Simulation summary

We ran DFT-r2SCAN on ThRu2Ge2 [I4/mmm, tetragonal] and found that its B0 is 163 GPa.

When BaTaO3 [Pm-3m, cubic] is calculated with PET-OMAD-S (machine-learned potential), the B0 is 192 GPa.

When B2 IrAl [Pm-3m] is calculated with DFT-PBEsol, the B0 is 250 GPa.

We ran SevenNet-l3i5 (machine-learned potential) on PdPt3Ge2Si2 [Pm, monoclinic] and found that its B0 is 141 GPa.

We ran SevenNet-l3i5+D3(BJ) (machine-learned potential) on InScO3 [Cm, monoclinic] and found that its B0 is 139 GPa.

We ran PBEsol+D3(BJ) on face-centered cubic Cd and found that its B0 is 74 GPa. In the lab, Cd (P63/mmc) shows a bulk modulus of 46.7 GPa (300 K).

When face-centered cubic Pt is calculated with DFT-PBE, the B0 is 250 GPa. In the lab, it shows a bulk modulus of 278.3 GPa (fcc).

When Zn2Cd2Se3Te [Pmm2, orthorhombic] is calculated with DFT-PBE, the B0 is 47 GPa.

We ran PET-OMAD-S (machine-learned potential) on AgMo3 [Pm-3m, cubic] and found that its B0 is 231 GPa.

We ran SevenNet-0 (machine-learned potential) on Ba2TiPbO6 [Amm2] and found that its B0 is 87 GPa.

We ran DFT-PBE on rutile (TiO2) and found that its B0 is 208 GPa. Measurements on it find a bulk modulus of 213.6 GPa (rutile, single crystal, 298 K, isothermal, ultrasonic).

We ran DFT-PBE on rocksalt LuSe and found that its B0 is 83 GPa.

When LaB6 [Pm-3m, cubic] is calculated with PET-MAD-S 1.6 (machine-learned potential), the B0 is 126 GPa. As measured, it has a bulk modulus of 170 GPa (200 K, from elastic constants).

When Ga5AlN6 [P3m1, trigonal] is calculated with DFT-PBEsol, the B0 is 191 GPa.

We ran DFT-PBEsol on Nb3WO8 [C2/m, monoclinic] and found that its B0 is 267 GPa.

When Mn2SeTe [C222] is calculated with MACE-MPA-0+D3(BJ) (machine-learned potential) (remark: doubtful), the B0 is 40 GPa.

We ran SevenNet-l3i5 (machine-learned potential) on Mg3Zn3W2N8 [Pm] and found that its B0 is 121 GPa.

We ran DFT-PBE on β-Co and found that its B0 is 223 GPa. Experiment gives Co (Fm-3m) a bulk modulus of 182 GPa (300 K).

We ran PET-OMat-S (machine-learned potential) on B2 NiGa and found that its B0 is 148 GPa.

When NiSe [F-43m, cubic] (constrained to the CuSe lattice) is calculated with DFT-PBEsol, the B0 is 64 GPa.

When V3InO6 [R3, rhombohedral] is calculated with PET-OMat-S (machine-learned potential), the B0 is 186 GPa.

When Pb2LaTaO6 [R-3, rhombohedral] is calculated with MACE-MPA-0+D3(BJ) (machine-learned potential), the B0 is 114 GPa.

We ran GFN1-xTB (tight binding) on Ag3AuCl4 [I4/mmm, tetragonal] (remark: doubtful: it relaxed to a cell whose proportions differ from the given one's by over 8%) and found that its B0 is 65 GPa.

We ran PET-OMat-S (machine-learned potential) on 3R-LiTiS2 and found that its B0 is 63 GPa.